DFT results

1. Na9PTe3 (Pm-3m): LDA (VWN) mean electron mass 0.16 electron masses
2. tricalcium dinitride (P3̄m1, No. 164): RPA@r²SCAN energy of formation -0.74 eV per atom [measured: Ca3N2 (Ia-3): formation enthalpy = -108.2 kcal/mol (298 K)]
3. CaSO3 (P21/c): G0W0+BSE binding energy of the lowest direct exciton 1.372 eV, energy of the lowest bright exciton 6.082 eV, refractive index at 589 nm with excitons 1.816
4. TiV2Co (Immm): GGA-PBEsol transverse speed of sound in a polycrystal 3.202 km/s, elastic Debye temperature 457.8 K
5. TaWSSe₃ (P3̄m1, No. 164), P = 8 GPa: r²SCAN+D3(BJ) bulk modulus 103 GPa
6. ordered In₀.₅Al₀.₅Se (I4̄2d, No. 122): TASK mean electron mass 0.39 electron masses
7. Ag4SnSiS2Te4 (Cm): HSE computed smallest direct gap 1.095 eV
8. dicobalt boride (Fddd, No. 70), ↑↓↑↓ spin stacking of (100) planes: GGA-PBEsol density of states within about 0.4 eV of the Fermi level 1.228 states/eV per atom, largest spin moment on one atom 0.950 μB, energy relative to the ferromagnetic start 34.08 meV per Co atom [measured: Co2B (I4/mcm): ordered moment = 0.81 μB (single crystal, for Co, magnetometry)]
9. LiLaRu₂O₆ (P4/mmm, No. 123): GGA-PBEsol density of states within about 0.2 eV of the Fermi level 0.686 states/eV per atom
10. Mo3S4Se2, sheet: GGA-PBEsol mean distance to the nearest neighbour 2.415 Å, height between the outermost atoms 3.439 Å, lattice constant a 3.170 Å, lattice constant b 17.44 Å, mean distance from the Mo site to its 6 nearest neighbours 2.466 Å
11. Na₂Nb₂Se₃Te (P3m1, No. 156): GGA-PBEsol lowest optical phonon at the zone centre (negative if imaginary) 35.44 cm⁻¹
12. Li₅PSe (P4/mmm, No. 123): HSE12 mean electron mass 0.43 electron masses
13. TaNb₂AsO₁₀ (Cm, No. 8), P = 8 GPa: GGA-PBEsol (remark: doubtful) mean electron mass 1.57 electron masses
14. ZrNbSe₄ (P2/m, No. 10), uniaxially strained by -3% along [001]: PBEsol+DMFT largest lasting moment of a d shell in the paramagnet 0.202 μB, largest instantaneous moment of a d shell 1.706 μB, mass enhancement of the quasiparticles 1.104
15. Ti₅Mo₄Co (P4/mmm, No. 123): GGA-PBEsol net moment 0.03 μB per atom
16. manganese mononitride (I4/mmm, No. 139): PBEsol+SOC net moment 0.00 μB per atom
17. V₃IrRh (Cmmm, No. 65): optB88-vdW density of states within about 0.4 eV of the Fermi level 1.037 states/eV per atom
18. CoFeBi₂O₈ (Cmmm, No. 65), P = 3 GPa: HSE net moment 0.41 μB per atom
19. CuAg (P21/m): PBEsol+SOC computed band gap 0.00 eV
20. Pr2Zr2O5S2 (I4/mmm), at 5 GPa: HSE computed band gap 2.88 eV
21. Mg₂Hg₃S₄Se (Imm2, No. 44): DD-r²SCANH computed smallest direct gap 1.594 eV
22. Mg4Hf4Cu3AgIn4 (P-43m): optB88-vdW (remark: doubtful: it includes the strain energy of another functional's geometry) energy of formation -0.03 eV per atom
23. CaLaRh₄Ge₄ (P4/mmm, No. 123): MACE-MPA-0 (machine-learned potential) (remark: without LO-TO splitting) top optical phonon 222 cm⁻¹
24. ZrTi5Fe4Cu2 (I4/mmm): MACE-MPA-0 (machine-learned potential) volume 14.0 Å³ per atom
25. manganese aluminium boride MAB phase, -1.2% isotropic strain within the (100) plane: SevenNet-0 (machine-learned potential) volume 9.0 Å³ per atom [measured: unstrained Mn2AlB2 (Cmmm): volume = 9.35 Å³/atom (diffraction)]
26. Na₂LiBi₃ZrS₈ (C2/m, No. 12): r²SCAN (remark: doubtful) hole mass (harmonic mean over directions) 0.519 m_e
27. Sn₂PtS₆ (C2/m, No. 12), -0.5% isotropic strain within the (001) plane: HSE06+D3 computed band gap 2.31 eV
28. Cs2BiSbO4 (C2): HSE mean electron mass 0.92 electron masses
29. GaAl₃SbPAs₂ (Imm2, No. 44), Imm2 ordered phase, 100% dissimilar pairs: HSE computed band gap 1.19 eV
30. Ba₂BiH (P4/nmm, No. 129): r²SCAN mean electron mass 0.38 electron masses
31. Sr₂HfSnSe₆ (P4mm, No. 99): HSE density of states within about 0.2 eV of the Fermi level 0.268 states/eV per atom
32. Co₂Pt (P3̄m1, No. 164), +2% equibiaxial strain in (0001), other strain components zero: GGA-PBEsol net moment 1.25 μB per atom